Simulation summary

Ba2In2O5 [P4/mmm, no. 123] | hybrid DFT (HSE06) | calculated direct band gap: 2.372 eV [measured: Ba2In2O5 (Ima2): optical gap = 2.94 eV (at an unstated temperature, by diffuse reflectance spectroscopy, on a polycrystal)]
MgLu2SiO6 [R-3, no. 148] | DFT (PBEsol) | Hill shear modulus: 75.23 GPa | Hill-averaged Young's modulus: 194.2 GPa | second-order elastic constant C11: 318.8 GPa | second-order elastic constant C12: 125.1 GPa | second-order elastic constant C13: 54.39 GPa
BaPbCl4 [P4/mmm, no. 123] | optB88-vdW (remark: without LO-TO splitting) | maximum zone-center phonon frequency (no LO-TO splitting): 197 cm⁻¹
Cu2AlBS4 [I-4, no. 82], +1.6% biaxial strain in the (001) plane | HISS | average volume per atom: 16.5 Å^3/atom
IrSb3 [Im-3, no. 204], -0.8% biaxial strain in the (111) plane | DFT (PBEsol) | average volume per atom: 24.7 Å^3/atom [measured: unstrained IrSb3 (Im-3): volume = 24.73 Å³/atom (diffraction)]
TiFe3CoAu [R3m, no. 160] | DFT (r2SCAN) (remark: doubtful) | enthalpy of formation: -0.15 eV/atom
Mn2Co3Al [Cmmm, no. 65], +0.75% biaxial strain in the (100) plane | DFT (PBEsol) | min. optical phonon freq. at Γ (imag. as negative): 146.8 cm⁻¹
NbHfCN [I-4m2, no. 119] | DFT (r2SCAN) | average DOS within approximately ±0.2 eV of the Fermi level: 0.267 states/eV per atom
AgGaSe2O8 [C2/m, no. 12] | r2SCAN+D3(BJ)-ATM | static ε_r: 8.6
Ti3AlC [Pm-3m] | DFT (r2SCAN) (remark: without LO-TO splitting) | maximum zone-center phonon frequency (no LO-TO splitting): 693 cm⁻¹
Mg2La2CuAgP4 [Cm] | mTASK | hole effective mass m_h* harmonically averaged over directions: 0.425 m₀
K2MgSiS4 [I-42m, no. 121] | AM05 | conduction-band effective mass: 0.31 m₀
CaCuO2 [P4/mmm], +1.6% biaxial strain in the (110) plane, other dimensions held | MS-PBEl | calculated energy band gap: 0.00 eV [measured: unstrained CaCuO2 (P4/mmm): band gap = 1.5 eV]
AgHgPSe4 [Pc, no. 7] | PET-OMAD-S+D3(BJ) (machine-learned potential) | Hill shear modulus: 19.34 GPa | Hill-averaged Young's modulus: 50.99 GPa | maximum zone-centre vibrational frequency of the computational cell: 413.1 cm⁻¹ | Poisson's ratio (Voigt–Reuss–Hill average): 0.318 | aggregate compressional wave velocity V_P: 3.246 km s⁻¹ | isotropic aggregate V_S: 1.677 km s⁻¹
MgCdGa4O8 [F-43m, no. 216] | PET-MAD-S 1.6 (machine-learned potential) | aggregate compressional wave velocity V_P: 6.676 km s⁻¹ | isotropic aggregate V_S: 3.292 km s⁻¹ | elastic-constant Debye temperature T_D: 496.0 K
CaTlSCl [R3m, no. 160] | r2SCAN+rVV10 | min. optical phonon freq. at Γ (imag. as negative): 61.93 cm⁻¹
LaAuS2 [Pnnm] | BEEF-vdW | conduction-band effective mass: 0.55 m₀
PdAu2Zn2 [R-3m, no. 166] | MS0 | enthalpy of formation: -0.34 eV/atom
InAlPSb [Cm] | DFT (r2SCAN) | mean separation ⟨d⟩ between aluminum and its 4 closest neighbors: 2.565 Å
TiHfNiAu [P4mm, no. 99] | LAK | average volume per atom: 17.1 Å^3/atom
SrIrCuZn [R3m], -1.5% uniaxial strain along [1-100], other dimensions held | DFT (r2SCAN) | calculated energy band gap: 0.00 eV
YZrCu2 [Fm-3m, no. 225] | rev-vdW-DF2 | enthalpy of formation: -0.12 eV/atom
MoP2 [C2/m, no. 12], -3% biaxial strain in the (001) plane | WC | elastic strain energy: 31.73 meV per atom | direction-averaged in-plane stress σ_ip (positive for tension): -12.39 GPa
InSiCN [P3m1, no. 156] | TM | enthalpy of formation: -0.12 eV/atom